Computed values

compound & space group & case & functional & result & experiment \\
\hline
Mo$_{2}$HfZrSi$_{4}$ & No. 25 & - & r²SCAN & density 7.274 g/cm³; mean distance to the nearest neighbour 2.560 Å; lattice constant a 3.562 Å; lattice constant b 7.311 Å; lattice constant c 5.032 Å; mean distance from the Hf site to its 4 nearest neighbours 2.708 Å & - \\
ZrSiO$_{4}$ & No. 187 & - & PBEsol & density 2.171 g/cm³; mean distance to the nearest neighbour 1.705 Å; lattice constant a 5.847 Å; lattice constant c 9.471 Å; mean distance from the Zr site to its 4 nearest neighbours 1.946 Å & ZrSiO4 (phase not stated): density 4.68 g/cm³ \\
SrBaRu2O6 & Fm-3m & -1.5% biaxial strain in the (001) plane & PBE & density 6.887 g/cm³; mean distance to the nearest neighbour 2.147 Å; shortest distance from Ru to its first shell of neighbours 1.973 Å; longest distance from Ru to its first shell of neighbours 2.025 Å; strain normal to the (001) plane 1.109 % & - \\
Al$_{2}$MoB$_{2}$ & No. 44 & - & PBEsol & density 4.603 g/cm³; mean distance to the nearest neighbour 2.024 Å; lattice constant a 3.182 Å; lattice constant b 7.081 Å; lattice constant c 5.494 Å; mean distance from the Mo site to its 4 nearest neighbours 2.301 Å & - \\
GeScGaS$_{4}$ & No. 160 & - & rVV10 & density 3.534 g/cm³; mean distance to the nearest neighbour 2.493 Å; lattice constant a 3.673 Å; lattice constant c 38.07 Å; mean distance from the Ga site to its 3 nearest neighbours 2.382 Å & - \\
Cd$_{2}$SrO$_{3}$ & No. 65 & - & PBEsol & density 6.211 g/cm³; mean distance to the nearest neighbour 2.235 Å; lattice constant a 4.482 Å; lattice constant b 12.63 Å; lattice constant c 3.404 Å; mean distance from the Cd site to its 4 nearest neighbours 2.204 Å & - \\
zinc-blende ZnS & No. 216 & - & PBE & density 4.003 g/cm³; mean distance to the nearest neighbour 2.359 Å; lattice constant a 5.448 Å; mean distance from the S site to its 4 nearest neighbours 2.359 Å & density 4.087 g/cm³ (cubic, 298 K), a = 5.409 Å (sphalerite, 298 K) \\
Nd$_{2}$O$_{2}$S & No. 164 & - & PBE & density 6.365 g/cm³; mean distance to the nearest neighbour 2.482 Å; lattice constant a 3.950 Å; lattice constant c 6.806 Å; mean distance from the Nd site to its 4 nearest neighbours 2.363 Å & density 6.46 g/cm³ (293 K), a = 3.94, c = 6.752 Å (powder, XRD pattern fitting) \\
Co$_{3}$NiSi$_{4}$ & No. 146 & - & PBEsol & density 6.771 g/cm³; mean distance to the nearest neighbour 2.306 Å; lattice constant a 6.215 Å; lattice constant c 7.649 Å; mean distance from the Ni site to its 13 nearest neighbours 2.520 Å & - \\
rock-salt HfN & No. 225 & +1% biaxial strain in the (001) plane & LDA & density 14.14 g/cm³; mean distance to the nearest neighbour 2.225 Å; shortest distance from N to its first shell of neighbours 2.225 Å; longest distance from N to its first shell of neighbours 2.254 Å; strain normal to the (001) plane -0.324 % & unstrained HfN (fcc, Fm-3m): density 13.84 g/cm³ (theoretical density) \\
BSb & Pm-3m & - & PBE & density 6.716 g/cm³; mean distance to the nearest neighbour 2.772 Å; lattice constant a 3.200 Å; mean distance from the B site to its 14 nearest neighbours 2.955 Å & - \\
elpasolite BiKRb$_{2}$F$_{6}$ & - & - & PBEsol & density 4.149 g/cm³; mean distance to the nearest neighbour 2.494 Å; lattice constant a 9.485 Å; mean distance from the Bi site to its 6 nearest neighbours 2.247 Å & a = 9.369 Å (diffraction) \\